Crystal; Space group; Case; observed; Functional; Result
Zr2Ti2Si3Ge; Pm; under +2.25% shear between [100] and [001]; -; MACE-MPA-0 (machine-learned potential); "strain energy Es 2.240 meV/atom; σ_shear 1.942 GPa"
CaCdS2O8; Amm2; -1.2% uniaxial strain along [100]; -; LDA; calculated Eg^dir 3.969 eV
ZrTaTi2Si4; Cmmm; -1% axial strain in the [100] direction; -; GGA-PBEsol; "distance from Ti to its farthest first-shell neighbor 2.925 Å; avg. transverse strain εT 0.314 %"
CaSbI; Fmmm; -; -; GGA-PBE; ΔHf -0.9 eV atom⁻¹
MoPt2-type VPt2; Immm; -; -; MACE-MPA-0 (machine-learned potential); lowest zone-center optical phonon frequency (negative if imaginary) 84.71 cm^-1
TaIrSi2; Pmn2_1; ε_biax = +3% in the (001) plane; -; GGA-PBE; "distance from Si to its farthest first-shell neighbor 2.787 Å; out-of-plane strain ε⊥ for the (001) orientation -2.601 %"
InGaS3; Cm; using the InGaSe3 cell parameters; unstrained InGaS3 (P61): band gap 2.73 eV (imaging spectroscopic ellipsometry); GGA-PBE; calculated Eg 0.3 eV
Li2TaNbSe6; R3; -; -; MACE-MPA-0 (machine-learned potential); ΔHf -0.7 eV atom⁻¹
Ag2Cl; P-3m1; -; -; revPBE+D3(BJ); θD from the mean sound velocity 204.2 K
ScInO3; R32; +1% axial strain in the [1-100] direction; -; GGA-PBEsol; "a-axis lattice constant 5.434 Å; cell parameter along the c axis 14.41 Å; mass density 5.657 g/cm³; mean nearest-neighbor separation 2.092 Å; minimum first-shell distance around Sc 2.063 Å; distance from Sc to its farthest first-shell neighbor 2.193 Å"
germanium monoselenide; -; freestanding sheet, in-plane uniaxial ε = -1%, ⊥ shortest lattice translation; -; GGA-PBEsol; IP 4.3 eV
tetrafluorosilane; -; freestanding sheet; -; GGA-PBE; IP 10.7 eV
Ca3NCl3; Pm-3m; under 1 GPa; -; PET-MAD-S 1.6+D3(BJ) (machine-learned potential); V/N 21 A^3/atom
hafnium ditelluride; P-3m1; -; -; rSCAN; "N(E) within ~0.2 eV of EF 0.231 states/eV per atom; mean magnitude of the group velocity on the Fermi surface 4.852 10⁵ m/s"
TiSiC2; P6_3mc; -3% (0001) biaxial strain, out-of-plane dimension fixed; -; PET-MAD-S 1.6 (machine-learned potential); "strain energy Es 31.07 meV/atom; mean in-plane normal stress in the tension-positive convention -14.74 GPa"
rutile stannic oxide; P4_2/mnm; ε_biax = -1% in the (110) plane; unstrained SnO2 (P42/mnm): volume 11.91 Å³/atom (diffraction); r²SCAN; V/N 12 A^3/atom
Hf2Sn2S7Se; Cm; ε_biax = -2% in the (001) plane; -; GGA-PBEsol; "strain energy Es 6.270 meV/atom; mean in-plane normal stress in the tension-positive convention -2.167 GPa"
TaTiSi2; Cmmm; -; -; LDA; V/N 15 A^3/atom
ordered Sn0.25Si0.25Ge0.5; P3m1; -; -; LDA; V/N 24 A^3/atom
MgZn5O6; Cm; +3.6% strain along the [001] axis, no transverse cell relaxation; -; GGA-PBE; electron band mass 0.17 m0
cubic perovskite BZO; -; -; -; r²SCAN; bulk modulus K 163 GPa
HoCo6Ge6; P6/mmm; -; -; GGA-PBE; "a-axis lattice constant 5.093 Å; cell parameter along the c axis 7.838 Å"
magnesium germanium nitride; R3m; -; MgGeN2 (Pna21): band gap 4.28 eV (film, optical transmittance); PBEsol0; calculated Eg 1.9 eV
Cu2CdSnO4; C2/m; -1% biaxial strain in the (001) plane; -; GGA-PBEsol; "strain energy Es 2.068 meV/atom; mean in-plane normal stress in the tension-positive convention -2.240 GPa"
rutile (titania); -; ε_biax = +0.5% in the (001) plane; unstrained TiO2 (rutile, P42/mnm): a = 4.593 Å, density 4.26 g/cm³ (white pigment); GGA-PBEsol; "a-axis lattice constant 4.617 Å; cell parameter along the c axis 2.931 Å; mass density 4.245 g/cm³; mean nearest-neighbor separation 1.943 Å; minimum first-shell distance around Ti 1.943 Å; distance from Ti to its farthest first-shell neighbor 1.989 Å"
Sr2TiRuO6; P4/mmm; -2.4% biaxial strain in the (100) plane; -; GGA-PBEsol; magnetic moment per atom 0.0 μ_B/atom
cadmium germanium phosphide chalcopyrite; -; -; band gap 1.8 eV; HSE06@PBE; calculated Eg^dir 1.569 eV
Nb3V2CN4; Amm2; ε_biax = +3% in the (010) plane; -; PET-MAD-S 1.6 (machine-learned potential); V/N 11 A^3/atom
ordered Hf0.5Ti0.5S3; -; freestanding sheet; -; LDA; calculated Eg^dir 0.473 eV
InPt; Pm-3m; using the InRh cell parameters; -; PET-OMat-S (machine-learned potential); bulk modulus K 194 GPa
LiZrAu2; Fm-3m; at 2 GPa; -; r²SCAN; V/N 17 A^3/atom
InGaAlP3; P3m1; -; -; GGA-PBEsol; V/N 22 A^3/atom